Simulation summary

We ran r2SCAN+D3(BJ) on W3TaS7Se (space group P3m1) and found that its calculated density is 7.712 g/cm^3, its ⟨dNN⟩ is 2.430 angstrom, its unit-cell edge length a is 3.224 angstrom, its lattice parameter c is 24.78 angstrom and its ⟨d⟩ from the Ta site to its 6 NNs is 2.443 angstrom.
We ran DFT-r2SCAN on VBaS3 (space group Pm-3m) and found that its calculated bandgap is 0.00 eV.
When Al3NiRu2 (space group P4/mmm) (-0.8% uniaxial strain along [001]) is calculated with DFT-r2SCAN, the unit-cell edge length a is 2.984 angstrom, the lattice parameter c is 8.612 angstrom, the calculated density is 7.403 g/cm^3, the ⟨dNN⟩ is 2.538 angstrom, the minimum distance from Al to its nearest neighbors is 2.524 angstrom and the maximum first-shell bond length around aluminum is 2.984 angstrom.
We ran PET-OMat-S (machine-learned potential) on PbLi8 (space group I4/mmm) and found that its volume per atom is 19.5 Å3/atom.
When Pb2HfBaO6 (space group P4mm) is calculated with DFT-r2SCAN, the electron band mass is 0.22 m0.
We ran DFT-PBEsol on SnZr2 (space group P4/nmm) (on the lattice of Zr2Ge) and found that its c33 is 342.2 GPa, its c44 is 52.22 GPa and its isotropic Poisson ratio (VRH) is 0.392.
We ran GFN1-xTB (tight binding) on Al7GaP2As6 (space group Pmm2) and found that its bulk modulus is 66 GPa.
We ran EAM (force field) on CoCu2 (space group P21/m) (remark: not the ground state) and found that its bulk modulus is 127 GPa.
We ran DFT-r2SCAN on MoV3C4 (space group P4/mmm) and found that its electronic density of states near the Fermi level (within about 0.4 eV) is 0.552 states/eV per atom.
When Bi2SrO6 (space group P-31m) (+3% uniaxial strain along [11-20], other dimensions held) is calculated with DD-r2SCANH, the calculated bandgap is 3.14 eV. When unstrained Bi2SrO6 (P-31m) is measured, the optical gap is 1.93 eV (diffuse reflectance).
We ran DFT-PBEsol on Nb2PbO6 (space group Pmma) and found that its ΔEf is -2.44 eV/atom.
We ran PET-MAD-S 1.6 (machine-learned potential) on Cs2Li2HfS4 (space group C222) and found that its bulk modulus is 20 GPa.
We ran DFT-HSE06 on Bi2AuCuTe6 (space group Cm) (+1.6% uniaxial strain along [001]) and found that its maximum first-shell bond length around copper is 2.630 angstrom and its average transverse strain is -0.513 %.
When Sn2LaKO6 (space group P4/mmm) (+2.4% uniaxial strain along [100], other dimensions held) is calculated with MACE-MPA-0 (machine-learned potential), the strain energy is 6.118 meV/atom and the uniaxial stress σ (positive in tension) is 5.663 GPa.
We ran DFT-PBEsol on Zn3Pd2 (space group P-3m1) (+1% biaxial strain in the (0001) plane) and found that its volume per atom is 15.8 Å3/atom.
We ran DFT-PBEsol on cubic MnLaO3 and found that its volume per atom is 11.4 Å3/atom. As measured, MnLaO3 (Pnma) has a volume of 12.12 Å³/atom (diffraction).
We ran DFT-r2SCAN on AuC2N3 (space group Cmcm) and found that its calculated min. direct gap is 2.534 eV.
We ran SevenNet-0 (machine-learned potential) on BaCoO2 (space group Cmme) (-1.5% biaxial strain in the (010) plane) and found that its volume per atom is 15.4 Å3/atom. Experiment gives unstrained BaCoO2 (P3121) a volume of 16.62 Å³/atom (diffraction).
When Al2ZnSnN4 (space group Pm) is calculated with DFT-PBEsol, the calculated density is 5.122 g/cm^3, the ⟨dNN⟩ is 1.922 angstrom, the unit-cell edge length a is 5.278 angstrom, the b lattice parameter is 3.238 angstrom, the lattice parameter c is 5.579 angstrom and the β (conventional cell) is 90.01 deg.
When PbFeBa2F6 (space group P4/mmm) (on the lattice of Ba2FePbO6) is calculated with DFT-HSE06, the magnetic moment is 0.24 Bohr magnetons per atom.
We ran PET-OMat-S (machine-learned potential) on ordered GaP0.8Sb0.2 (space group R3m) and found that its min. optical phonon freq. at Γ (imag. as negative) is 42.84 cm-1.
When ZnTa2 (space group Fmmm) (+1% uniaxial strain along [010]) is calculated with DFT-r2SCAN, the volume per atom is 16.9 Å3/atom.
We ran DFT-r2SCAN on stannite CdCu2SiTe4 (space group I-42m) (+1.2% biaxial strain in the (110) plane) and found that its volume per atom is 28.4 Å3/atom.
When VCuO2 (space group P63/mmc) is calculated with PBEsol+DMFT, the highest long-lived on-site d-electron moment in the paramagnetic (PM) phase is 0.736 μB, the highest instantaneous on-site magnetic moment of the d electrons is 1.808 μB and the quasiparticle mass renormalization is 1.969.
We ran DFT-r2SCAN on W3RuC2N2 (space group P3m1) and found that its electronic density of states near the Fermi level (within about 0.2 eV) is 0.464 states/eV per atom.
We ran r2SCAN+D3(BJ) on nitronium nitrate (N2O5) (at 1 GPa) and found that its calculated bandgap is 1.54 eV.
We ran DFT-r2SCAN on MgHgCdS3 (space group P3m1) (on the lattice of MgHgZnS3) and found that its electron band mass is 0.15 m0.
We ran optPBE-vdW on Sn3Ag3Y3SrBa2 (space group Imm2) (+2% biaxial strain in the (100) plane) and found that its electronic density of states near the Fermi level (within about 0.4 eV) is 0.591 states/eV per atom.
When Al2Co5Ni (space group I4/mmm) (on the lattice of Fe2Co5Ni) is calculated with PBEsol+DMFT, the highest long-lived on-site d-electron moment in the paramagnetic (PM) phase is 0.532 μB, the highest instantaneous on-site magnetic moment of the d electrons is 1.483 μB and the quasiparticle mass renormalization is 1.860.
When NaCs2P (space group P6_3/mmc) is calculated with B1WC, the volume per atom is 37.4 Å3/atom.
We ran rVV10 on C6H3F3 (space group C2/c) (at 1.5 GPa) (remark: doubtful) and found that its directionally averaged hole effective mass (harmonic mean) is 3.381 m0.
We ran PET-OMat-S+D3(BJ) (machine-learned potential) on ZnBeTe2 (space group P-4m2) (-0.75% biaxial strain in the (001) plane) and found that its volume per atom is 24.7 Å3/atom.